| compound | space group | system | lab value | theory | remark | result |
|---|---|---|---|---|---|---|
| RhNiCa$_3$O$_6$ | R-3c, #167 | - | - | PBE+U | - | largest on-site spin moment 1.750 μB |
| ordered PbSe$_{0.8}$Te$_{0.2}$ | C2/m, #12 | pressure: 0.5 GPa | - | PBEsol | doubtful: the gap is so narrow that the bands may be inverted | electron effective mass 0.10 m0 |
| Ti$_8$CN$_3$ | P2/m, #10 | +1.5% axial strain in the [010] direction | - | GFN1-xTB (tight binding) | doubtful: it relaxed to a cell whose proportions differ from the given one's by over 8% | volume per atom 12.4 A^3/atom |
| MnSbO$_2$F$_2$ | C2/c, #15 | - | - | PBE+U | - | formation enthalpy -2.31 eV atom⁻¹ |
| MgGeO$_3$ | P4mm, #99 | pressure: 1 GPa | - | r2SCAN | doubtful | orientationally averaged effective hole mass (harmonic average) 1.164 m0 |
| BaTiO3 | Pm-3m | - | band gap = 3.41 eV (thermal gap from high-temperature equilibrium conductivity (above 600 C), conductivity minimum vs PO2) | GW (G0W0@PBEsol) | - | computed lowest direct band-gap energy E$_{dir}$ 3.365 eV |
| cubic perovskite CdCsBr$_3$ | Pm-3m, #221 | keeping the CsGeBr$_3$ lattice | unstrained CdCsBr3 (P63/mmc): optical gap = 4.1 eV (experimental value quoted from earlier work) | SCAN | - | computed lowest direct band-gap energy E$_{dir}$ 1.714 eV |
| MnP-type NiSi | Pnma, #62 | +1% axial strain along [010] at fixed cross-section | - | SevenNet-0 (machine-learned potential) | - | strain energy 0.670 meV per atom; longitudinal stress in uniaxial tension (+) or compression (−) 1.767 GPa |
| CsCl-type CoBe | - | - | volume = 8.85 Å³/atom (diffraction) | r2SCAN | - | volume per atom 8.5 A^3/atom |
| RbCs$_2$Ge$_3$I$_9$ | P-3m1, #164 | - | - | PET-OMAD-S (machine-learned potential) | without LO-TO splitting | highest phonon wavenumber at q = 0 (without LO–TO splitting) 143 1/cm |
| LaHO$_2$ | P2$_1$/m, #11 | (001)-plane biaxial strain: -4.5% | - | PBE | - | computed lowest direct band-gap energy E$_{dir}$ 4.266 eV |
| SiO$_2$ | I4/mcm, #140 | - | SiO2 (amorphous): electronic permittivity = 2.15 (high-frequency dielectric constant) | PBE+D3(BJ) | - | softest optical mode frequency at q = 0 (negative if unstable) 189.3 1/cm; ⟨ε$_∞$⟩ 2.582 |
| HfTi3O8 | Pm | +2% biaxial strain in the (001) plane | - | GW (G0W0@PBE) | - | computed E$_{gap}$ 4.74 eV |
| cubic GeTe | Fm-3m, #225 | (001)-plane biaxial strain: +1.5% | unstrained GeTe (β, cubic, Fm-3m): density = 6.19 g/cm³ | PBEsol | - | crystal density 6.271 g/cc; mean distance to the closest neighbouring atom 2.946 Å; minimum first-shell distance around Ge 2.946 Å; d$_{max}$ from Ge to its first coordination shell 2.998 Å; strain perpendicular to the (001) plane -0.055 % |
| fluorite-type PtSn2 | Fm-3m | - | - | PET-MAD-S 1.6 (machine-learned potential) | - | formation enthalpy -0.44 eV atom⁻¹ |
| Co$_2$CuBa$_2$O$_5$ | Immm, #71 | - | - | PBE+U | - | computed k-mesh bandgap (can be wider than the actual bandgap, values under 0.1 eV given as 0) 0.24 eV |